r²SCAN run on 8H-SiC, (0001) biaxial strain, ε = -0.5% finished: length of lattice vector a = 3.063 Å, c-axis length = 20.15 Å, crystal density = 3.254 g cm⁻³, mean nearest-neighbor separation = 1.878 Å, shortest Si–neighbor distance in the first coordination shell = 1.877 Å, maximum first-shell Si–neighbour separation r_max = 1.892 Å [observed: unstrained SiC (4H, P63mc): density = 3.2 g/cm³; unstrained SiC (8H, P63mc): a = 3.079, c = 20.147 Å (300 K)]
r²SCAN run on AlBNP [P3m1], under an applied pressure of 20 GPa finished: length of lattice vector a = 3.060 Å, c-axis length = 5.140 Å, crystal density = 3.297 g cm⁻³, mean nearest-neighbor separation = 1.725 Å, shortest P–neighbor distance in the first coordination shell = 1.915 Å, maximum first-shell P–neighbour separation r_max = 1.915 Å
r²SCAN run on MoPt [Pmma], -2.4% biaxial strain in the (010) plane finished: length of lattice vector a = 4.368 Å, unit-cell parameter b = 2.782 Å, c-axis length = 4.835 Å, crystal density = 16.45 g cm⁻³, mean nearest-neighbor separation = 2.704 Å, shortest Pt–neighbor distance in the first coordination shell = 2.711 Å [observed: MoPt (Pmma): a = 4.475, b = 2.729, c = 4.914 Å (on the paper's own axes); unstrained MoPt (phase not stated): density = 15.7 g/cm³ (approximate)]
r²SCAN run on Na2YInI6 [R3] finished: length of lattice vector a = 8.033 Å, c-axis length = 22.23 Å, crystal density = 4.054 g cm⁻³, mean nearest-neighbor separation = 3.109 Å, average nearest-neighbor distance around Na (CN = 6) = 3.237 Å
r²SCAN run on YTlSe2 [P63/mmc], (0001) biaxial strain, ε = +2% finished: length of lattice vector a = 4.242 Å, c-axis length = 15.34 Å, crystal density = 6.268 g cm⁻³, mean nearest-neighbor separation = 3.012 Å, shortest Y–neighbor distance in the first coordination shell = 2.900 Å, maximum first-shell Y–neighbour separation r_max = 2.900 Å [observed: unstrained YTlSe2 (monoclinic): density = 6.34 g/cm³ (X-ray)]
HSE06+D3 run on Al2S2ClBr [Cm] finished: length of lattice vector a = 14.12 Å, unit-cell parameter b = 3.672 Å, c-axis length = 6.734 Å, crystal density = 2.427 g cm⁻³, mean nearest-neighbor separation = 2.206 Å, β (conventional cell) = 113.8 °
r²SCAN run on Cu2ZnSiS3Te [Cm] finished: length of lattice vector a = 7.720 Å, unit-cell parameter b = 7.565 Å, c-axis length = 6.613 Å, crystal density = 4.650 g cm⁻³, mean nearest-neighbor separation = 2.262 Å, β (conventional cell) = 124.7 °
r²SCAN run on In5AlAs2Sb4 [P3m1], (0001) biaxial strain, ε = +2% finished: length of lattice vector a = 4.575 Å, c-axis length = 21.76 Å, crystal density = 5.213 g cm⁻³, mean nearest-neighbor separation = 2.725 Å, shortest Al–neighbor distance in the first coordination shell = 2.451 Å, maximum first-shell Al–neighbour separation r_max = 2.710 Å
r²SCAN run on TaNi6In [P4/mmm] finished: length of lattice vector a = 3.662 Å, c-axis length = 7.316 Å, crystal density = 10.97 g cm⁻³, mean nearest-neighbor separation = 2.551 Å
r²SCAN run on InAlN2 [I-42d], ε_[001] = -1%, uniaxial finished: length of lattice vector a = 4.726 Å, c-axis length = 9.091 Å, crystal density = 5.554 g cm⁻³, mean nearest-neighbor separation = 1.962 Å, shortest In–neighbor distance in the first coordination shell = 2.164 Å, maximum first-shell In–neighbour separation r_max = 2.164 Å
HSE06 run on Ba2Bi2O2S3 [C2/m] finished: length of lattice vector a = 13.70 Å, unit-cell parameter b = 4.070 Å, c-axis length = 9.893 Å, crystal density = 6.065 g cm⁻³, mean nearest-neighbor separation = 2.429 Å, β (conventional cell) = 125.4 °
r²SCAN run on LiYTe2 [P-3m1] finished: length of lattice vector a = 4.305 Å, c-axis length = 7.160 Å, crystal density = 5.073 g cm⁻³, mean nearest-neighbor separation = 3.052 Å
r²SCAN run on HfSn3O8 [C2/m] finished: length of lattice vector a = 9.562 Å, unit-cell parameter b = 6.421 Å, c-axis length = 4.781 Å, crystal density = 7.497 g cm⁻³, mean nearest-neighbor separation = 2.062 Å, β (conventional cell) = 90.16 °
r²SCAN run on Au5Cu4 [I4/mmm] (remark: doubtful: two programs disagree under PBEsol) finished: length of lattice vector a = 8.689 Å
HSE06 run on Ga2Al2P3Sb [C2] finished: length of lattice vector a = 12.58 Å, unit-cell parameter b = 5.640 Å, c-axis length = 5.640 Å, crystal density = 3.788 g cm⁻³, mean nearest-neighbor separation = 2.405 Å, β (conventional cell) = 116.6 °
r²SCAN run on SrSnO2 [Pmmn] finished: length of lattice vector a = 3.727 Å, unit-cell parameter b = 6.119 Å, c-axis length = 7.410 Å, crystal density = 4.683 g cm⁻³, mean nearest-neighbor separation = 2.107 Å
r²SCAN run on Re2NiSn3 [Cmmm] finished: length of lattice vector a = 5.306 Å, unit-cell parameter b = 9.653 Å, c-axis length = 4.531 Å, crystal density = 11.27 g cm⁻³, mean nearest-neighbor separation = 2.676 Å, average nearest-neighbor distance around Ni (CN = 10) = 2.721 Å
HSE06+D3 run on SiBr2Cl [C2/m] finished: length of lattice vector a = 6.581 Å, unit-cell parameter b = 11.78 Å, c-axis length = 7.530 Å, crystal density = 2.642 g cm⁻³, mean nearest-neighbor separation = 2.114 Å, β (conventional cell) = 105.9 °
r²SCAN run on TiRu2Ge [Fm-3m] finished: length of lattice vector a = 6.039 Å, crystal density = 9.730 g cm⁻³, mean nearest-neighbor separation = 2.615 Å [observed: a = 6.034 Å (polycrystal, 300 K, powder X-ray diffraction)]
HSE06 run on Zn5S2SeTe2 [R3m], +0.5% uniaxial strain along [1-100] finished: length of lattice vector a = 4.097 Å, c-axis length = 50.01 Å, crystal density = 4.986 g cm⁻³, mean nearest-neighbor separation = 2.455 Å, shortest Te–neighbor distance in the first coordination shell = 2.582 Å, maximum first-shell Te–neighbour separation r_max = 2.658 Å
r²SCAN run on Hg4SSe2Te [I-42m] finished: length of lattice vector a = 6.221 Å, c-axis length = 12.40 Å, crystal density = 7.750 g cm⁻³, mean nearest-neighbor separation = 2.636 Å
r²SCAN run on Zn2GaPN4 [I-4] finished: length of lattice vector a = 4.474 Å, c-axis length = 8.480 Å, crystal density = 5.625 g cm⁻³, mean nearest-neighbor separation = 1.785 Å
r²SCAN run on wurtzite InSb, (0001) biaxial strain, ε = -3% finished: length of lattice vector a = 4.486 Å, c-axis length = 7.726 Å, crystal density = 5.835 g cm⁻³, mean nearest-neighbor separation = 2.788 Å, shortest In–neighbor distance in the first coordination shell = 2.788 Å, maximum first-shell In–neighbour separation r_max = 2.831 Å [observed: InSb (P63mc): a = 4.571, c = 7.522 Å (nanostructure, X-ray diffraction); unstrained InSb (cubic, F-43m): density = 5.789 g/cm³ (single crystal, 298 K)]
r²SCAN+D3(BJ) run on Bi3AlSe6 [R3m] finished: length of lattice vector a = 4.002 Å, c-axis length = 58.38 Å, crystal density = 6.939 g cm⁻³, mean nearest-neighbor separation = 2.788 Å
r²SCAN run on SnSi3 [R3m], -1.6% biaxial strain in the (0001) plane finished: length of lattice vector a = 3.979 Å, c-axis length = 20.04 Å, crystal density = 3.680 g cm⁻³, mean nearest-neighbor separation = 2.401 Å, shortest Si–neighbor distance in the first coordination shell = 2.341 Å, maximum first-shell Si–neighbour separation r_max = 2.598 Å
r²SCAN+D3(BJ) run on 1T-SnSe2, ε_[11-20] = +3%, uniaxial finished: length of lattice vector a = 3.834 Å, c-axis length = 6.159 Å, crystal density = 5.757 g cm⁻³, mean nearest-neighbor separation = 2.693 Å, shortest Sn–neighbor distance in the first coordination shell = 2.693 Å, maximum first-shell Sn–neighbour separation r_max = 2.740 Å [observed: unstrained SnSe2 (CdI2-type layered, P-3m1): a = 3.83 Å (single crystal, HRTEM); unstrained SnSe2 (trigonal, P-3m1): density = 6.01 g/cm³]
r²SCAN run on Pd2Cl5F3 [Cm], -3.6% biaxial strain in the (001) plane finished: length of lattice vector a = 9.238 Å, unit-cell parameter b = 7.444 Å, c-axis length = 7.135 Å, crystal density = 3.973 g cm⁻³, mean nearest-neighbor separation = 2.102 Å, shortest Pd–neighbor distance in the first coordination shell = 1.868 Å
r²SCAN run on Cd5ZnS5Se [P3m1] finished: length of lattice vector a = 4.131 Å, c-axis length = 20.26 Å, crystal density = 4.806 g cm⁻³, mean nearest-neighbor separation = 2.501 Å
r²SCAN run on Ga2InAsSb2 [Imm2], ε_[001] = +3%, uniaxial finished: length of lattice vector a = 4.280 Å, unit-cell parameter b = 4.302 Å, c-axis length = 18.95 Å, crystal density = 5.451 g cm⁻³, mean nearest-neighbor separation = 2.621 Å, shortest In–neighbor distance in the first coordination shell = 2.668 Å
r²SCAN run on WC-type TaC [P-6m2] finished: length of lattice vector a = 3.046 Å, c-axis length = 2.862 Å, crystal density = 13.93 g cm⁻³, mean nearest-neighbor separation = 2.267 Å, shortest C–neighbor distance in the first coordination shell = 2.267 Å, maximum first-shell C–neighbour separation r_max = 2.267 Å [observed: TaC (NaCl type, Fm-3m): density = 14.53 g/cm³ (theoretical density)]
r²SCAN run on ScPtPd2 [P4/mmm], under an applied pressure of 10 GPa finished: length of lattice vector a = 3.920 Å, c-axis length = 3.888 Å, crystal density = 12.59 g cm⁻³, mean nearest-neighbor separation = 2.761 Å, shortest Sc–neighbor distance in the first coordination shell = 2.761 Å, maximum first-shell Sc–neighbour separation r_max = 2.772 Å
PBEsol run on Sr8RuIr3 [Pm-3m] finished: length of lattice vector a = 7.130 Å, crystal density = 6.317 g cm⁻³, mean nearest-neighbor separation = 3.086 Å